revTPSS gives a sheet of HfNBr (+2% biaxial strain in its plane) an ionization energy of 6.3 eV.
PBE predicts that TiSiN₂O (space group Cm) has an electron effective mass of 1.85 electron masses.
r2SCAN gives ZrPdNi₂Si₄ (zirconium palladium nickel silicide) (space group Pm) (biaxially strained by +1.5% in the (001) plane) a volume of 14 Å³ per atom.
PBE predicts that rock-salt InN (space group Fm3̄m) (remark: without LO-TO splitting) has a highest zone-center phonon of 244 cm⁻¹. In experiments on InN (F-43m), the highest zone-centre phonon is 457 cm⁻¹ (film, Raman scattering).
PBEsol predicts that CdZnS₂ (cadmium zinc sulfide) (space group P4̄m2) has a calculated band gap of 1.4 eV.
RPBE+D3 gives cubic perovskite LaGaO₃ (remark: doubtful: it includes the strain energy of another functional's geometry) a formation energy of -2.5 eV per atom.
PBE gives CoAg (space group P-6m2) (-3% uniaxial strain along [11-20]) a volume of 14 Å³ per atom.
HSE06@PBE predicts that 10H-SiC (space group P3m1) (uniaxial [11̄00] strain of +3.6%, laterally clamped) has a calculated smallest direct gap of 4.038 eV. Measurements on unstrained SiC (3C, F-43m) find a smallest direct gap of 5.8 eV (X5v-X1c critical point transition, assigned with band calculation, reflectivity).
PBE gives Ga₂TiO₅ (gallium titanium oxide) (space group C2/c) (uniaxial [010] strain of +1.6%) a longest distance from O to its first shell of neighbours of 2.147 Å and a mean transverse strain of -0.549 %.
SevenNet-0 (machine-learned potential) predicts that Ge₂ZrNbO₆ (space group P4/mmm) has a volume of 14 Å³ per atom.
PBEsol predicts that Pt4GeSi3 (space group Pm) has a bulk modulus of 186 GPa.
PET-OMat-S (machine-learned potential) gives Co₃Sn₂S₂ (cobalt tin sulfide) (space group R3̄m) a volume of 16 Å³ per atom. Experiment gives it a volume of 15.54 Å³/atom (diffraction).
PBE predicts that Li2TiWO6 (space group R3) (remark: doubtful) has an electron effective mass of 1.43 electron masses.
PBEsol gives AgCuMn₂As₂ (silver copper manganese arsenide) (space group P4̄m2) a magnetic moment of 1.1 μB per atom.
r2SCAN gives Mg₂ZnO₃ (magnesium zinc oxide) (space group P3̄m1) (uniaxial [0001] strain of +0.8%) a static dielectric constant of 14.
PET-MAD-S 1.6+D3(BJ) (machine-learned potential) predicts that ZrGe₂SiO₈ (space group Cmmm) (biaxially strained by -0.8% in the (001) plane) has a volume of 10 Å³ per atom.
PET-OMat-S (machine-learned potential) gives Ta₂WRu intermetallic (space group P4/mmm) (uniaxial [110] strain of -1.5%) an energy relative to the unstrained cell of 3.278 meV/atom and a uniaxial stress, positive in tension of -4.222 GPa.
LDA gives ReTe2 (space group Pa-3) a volume of 23 Å³ per atom.
PET-OMat-S (machine-learned potential) gives CdZn₃S₃Se (space group P3m1) a lowest optical phonon at the zone centre (negative if imaginary) of 41.65 cm⁻¹.
PBE predicts that HfGeO4 (space group I41/a) (-0.5% uniaxial strain along [100]) (remark: doubtful) has a hole mass (harmonic mean over directions) of 1.419 m_e.
PET-MAD-S 1.6 (machine-learned potential) predicts that CsTlCl₂ (cesium thallium chloride) (space group P3̄m1) has a formation energy of -1.7 eV per atom.
PBE gives AuCuSn₂ intermetallic (space group C2/m) (uniaxial [001] strain of -3%) (remark: doubtful) an energy relative to the unstrained cell of 8.083 meV/atom.
PET-OMat-S (machine-learned potential) gives Li₄CoF₇ (lithium cobalt fluoride) (space group F4̄3m) (remark: doubtful: the cell is unstable against strain in DFT) a bulk modulus of 50 GPa.
PBEsol predicts that MgCd₂Zn₅Te₈ (magnesium cadmium zinc telluride) (space group P3m1) has a hole mass (harmonic mean over directions) of 0.248 m_e.